Calculated properties

Formula, Space group, System, experiment, Method, Volume [Å³/atom]
InAlN2, Pmc21, -, -, PBEsol, 12.7
willemite-II silicon nitride, -, -, "Si3N4 (P63/m): volume = 10.39 Å³/atom (200 K, diffraction)", PBE+D3, 9.7
WNbSe₄, "Cm, no. 8", -, -, GFN1-xTB (tight binding), 17.9
TaGaCaSrO₆, "I-4, no. 82", +3.6% biaxial strain in the (001) plane, -, MACE-MPA-0 (machine-learned potential), 12.9
D022 TiAl3, I4/mmm, -2.4% uniaxial strain along [110], -, LDA, 14.9
GaB₃N₃P, "Pmm2, no. 25", at 8 GPa, -, GFN1-xTB (tight binding), 9.8
Pb₂ZrTiO₆ (PZT 50/50), "P4mm, no. 99", -, -, MACE-MPA-0 (machine-learned potential), 14.7
ZnTe (zinc telluride), "F-43m, no. 216", -, volume = 28.22 Å³/atom (diffraction), bond-order (force field), 27.4
Ba2YCu3O8, P4/mmm, -1% biaxial strain in the (001) plane, -, r2SCAN, 12.1
Mo₂WTaP₄, "Pmm2, no. 25", -, -, r2SCAN, 14.8
Zn₂As₂O₇ (zinc pyroarsenate), "C2/m, no. 12", +1.5% biaxial strain in the (100) plane, "unstrained Zn2As2O7 (C2/c): volume = 12.13 Å³/atom (240 K, diffraction)", PBE, 12.7
Hf2NbTi3C6, C2/m, -, -, MACE-MPA-0 (machine-learned potential), 11.2
NbFeSe₄, "P-6m2, no. 187", -, -, rev-vdW-DF2, 20.3
Zn₂AsBr, "R-3m, no. 166", -, -, PBE, 21.2
MoNbO₄, "C2/m, no. 12", -, -, PBEsol, 11.1
Mg (magnesium), "Fm-3m, no. 225", -, Mg (P63/mmc): volume = 23.24 Å³/atom (diffraction), PBE, 23.0
GaIn₃P₄, "I422, no. 97", -, -, PBEsol, 19.4
PdB₃P₃, "Amm2, no. 38", -, -, PET-OMAD-S (machine-learned potential), 15.8
InPS₂Te₂, "C2, no. 5", -1% biaxial strain in the (001) plane, -, PBE+D3(BJ), 29.0
MoNbS₄, "P-6m2, no. 187", -0.75% uniaxial strain along [11-20], -, GFN1-xTB (tight binding), 17.0
ReMgSr₂O₆, "Fm-3m, no. 225", at 10 GPa, ReMgSr2O6 (I4/mmm) at ambient pressure: volume = 12.30 Å³/atom (diffraction), PET-OMat-S (machine-learned potential), 11.9
Ag₃Rb₅, "P3m1, no. 156", -, -, PBE, 59.3
Ti6GaPb, P-6m2, at 4 GPa, -, PET-MAD-S 1.6 (machine-learned potential), 16.9
Pb₃CuZr₅, "P6₃/mcm, no. 193", -, -, PBE, 22.1